First-principles data

Zn5Ga3 in R-3m by DFT (PBE) (remark: doubtful) → N(E_F) 0.225 states/eV per atom
In3Cu5O4 in Cm, no. 8, P = 6 GPa by r2SCAN meta-GGA (remark: doubtful) → density of states within about 0.4 eV of the Fermi energy 0.164 states/eV per atom
Zn4SnGeSi2N8 in P1 by PET-OMat-S (machine-learned potential) → G_H 92.55 GPa, Hill-averaged Young's modulus 233.1 GPa, Poisson's ratio (Hill) 0.259, longitudinal sound velocity v_l (polycrystalline) 7.175 km/s, speed of sound (shear waves, polycrystal) 4.090 km/s, θ_D from the mean sound velocity 597.0 K
Sn3Ge3N8 in R-3m by DFT (PBE) → lowest zone-centre optic mode frequency (negative when imaginary) 91.04 cm⁻¹
MgSnO2 in Pmm2, no. 25, Pmm2 site ordering, fraction of unlike pairs = 75% by MACE-MPA-0+D3(BJ) (machine-learned potential) (remark: doubtful: it relaxed to a cell whose proportions differ from the given one's by over 8%) → average volume per atom 16.1 A^3/atom
TaNbVN3 in P3m1, no. 156, biaxial ε_∥ = +2.4%, (0001) plane by DFT (PBE) → average volume per atom 10.7 A^3/atom
WMoTe4 in P21/m, no. 11, (001) biaxial strain, ε_∥ = +1.6%, ε_⊥ = 0 by r2SCAN meta-GGA → calculated energy gap 0.00 eV
Hg4ZnTe5 in I-4m2, no. 119 by PET-MAD-S 1.6 (machine-learned potential) → formation energy from the elements -0.28 eV/atom
L10 PtMn, at 10 GPa, relaxed from the Cmmm structure by DFT (PBEsol) → density ρ 15.17 g/cm³, mean nearest-neighbor separation 2.641 Å, d_min(Pt–any atom) 2.641 Å
MnCoPtNi in Pmmm by WC → density of states within about 0.2 eV of the Fermi energy 1.120 states/eV per atom, ⟨v_F⟩ 2.550 10⁵ m/s, spin polarization ratio near the Fermi energy 33.95 %, maximum local spin moment 2.839 μB
α-Ti in P63/mmc, no. 194 by DFT (PBEsol) → compression modulus 119 GPa [measured: bulk modulus 114 GPa (hcp alpha phase, compression experiment)]
AuInS2 in P3m1 by PBE+D3(BJ) → average volume per atom 24.6 A^3/atom
FeCoNi in I4mm, +1% biaxial strain in the (100) plane by r2SCAN meta-GGA → total magnetic moment per atom 1.80 μB per atom [measured: unstrained Fe0.333Co0.333Ni0.333 (alloy, Fm-3m): saturation moment per atom 1.702 μB (5 K, SQUID magnetometry)]
CrNbN2 in P4/mmm, no. 123 by DFT (PBE) → total magnetic moment per atom 0.56 μB per atom
Zn5SSe2Te2 in R3m by Stillinger-Weber (force field) → lowest zone-centre optic mode frequency (negative when imaginary) 42.32 cm⁻¹
Mg2CdZnSe4 in Pm, no. 6, -2% uniaxial strain parallel to [100] by DFT (PBE) → energy difference ΔE with respect to the unstrained lattice 2.062 meV atom⁻¹, σ (uniaxial, tension positive) -1.217 GPa
HgZnS2 in P3m1, no. 156 by r2SCAN meta-GGA → lowest zone-centre optic mode frequency (negative when imaginary) 39.90 cm⁻¹
Co2Cu in I4/mcm, no. 140, P = 6 GPa by DFT (PBE) → average volume per atom 11.5 A^3/atom
W3MoS2Se6 in P3m1 by DFT-LDA → direction-averaged hole mass m_h (harmonic mean) 1.077 mₑ
Si5C3Ge2 in I-4m2, no. 119, (001) biaxial strain, ε_∥ = +3%, ε_⊥ = 0 by DFT-LDA → density of states within about 0.2 eV of the Fermi energy 0.142 states/eV per atom
SbVSe4 in P-6m2, no. 187, biaxial ε_∥ = +1%, (11-20) plane by PBE+D3(BJ) → unit cell dimension a 3.491 Å, unit-cell parameter c 12.95 Å, density ρ 5.979 g/cm³, mean nearest-neighbor separation 2.654 Å, shortest V nearest-neighbour distance 2.535 Å, maximum first-shell bond length around vanadium 2.546 Å
Ge7Si in Amm2, +4.5% shear strain between [001] and [100] by DFT (PBE) (remark: without LO-TO splitting) → highest-frequency Γ mode without LO–TO splitting 375 cm⁻¹
WSiC2 in P3m1, no. 156, biaxial ε_∥ = +2.4%, (10-10) plane by DFT (PBE) → unit-cell parameter c 11.42 Å, density ρ 8.095 g/cm³, mean nearest-neighbor separation 1.964 Å, shortest W nearest-neighbour distance 2.056 Å, maximum first-shell bond length around tungsten 2.160 Å, relative change in the (10-10) interplanar spacing -1.484 %
Ir2TlSi2 in P-3m1, no. 164 by DFT (PBEsol) → lowest zone-centre optic mode frequency (negative when imaginary) -55.92 cm⁻¹
ZB GaAs, biaxial ε_∥ = -2%, (110) plane by GFN1-xTB (tight binding) → average volume per atom 23.5 A^3/atom [measured: unstrained GaAs (F-43m): volume 22.59 Å³/atom (diffraction)]
MnCoO2 in I41/amd, no. 141 by DFT (PBE) → density of states within about 0.2 eV of the Fermi energy 1.059 states/eV per atom, spin polarization ratio near the Fermi energy -41.45 %, maximum local spin moment 3.918 μB
Nb2Ti3N5 in I4/mmm, +3% uniaxial strain along [100] by r2SCAN meta-GGA → unit-cell parameter c 21.48 Å, density ρ 6.510 g/cm³, mean nearest-neighbor separation 2.126 Å, shortest N nearest-neighbour distance 2.076 Å, maximum first-shell bond length around nitrogen 2.179 Å, ⟨ε_⊥⟩ -0.812 %
InGaAl2P4 in P3m1, no. 156 by GW (G₀W₀@PBE) → calculated energy gap 1.93 eV
VSe2, nanosheet by DFT (PBE) → total magnetic moment per atom 0.21 μB per atom
Si2N2O in Cmc21 by RPBE → formation energy from the elements -1.49 eV/atom [measured: formation enthalpy -887.5 kJ/mol (sinoite, 298.15 K)]
CrAu4 in I4/m, -0.5% uniaxial strain along [100] by DFT (PBE) → unit-cell parameter c 4.097 Å, density ρ 16.05 g/cm³, mean nearest-neighbor separation 2.878 Å, shortest Cr nearest-neighbour distance 2.889 Å, maximum first-shell bond length around chromium 2.912 Å, ⟨ε_⊥⟩ 0.208 %
BaTe in Fm-3m, on the lattice of SrTe by DFT (PBEsol) → calculated min. direct gap 1.305 eV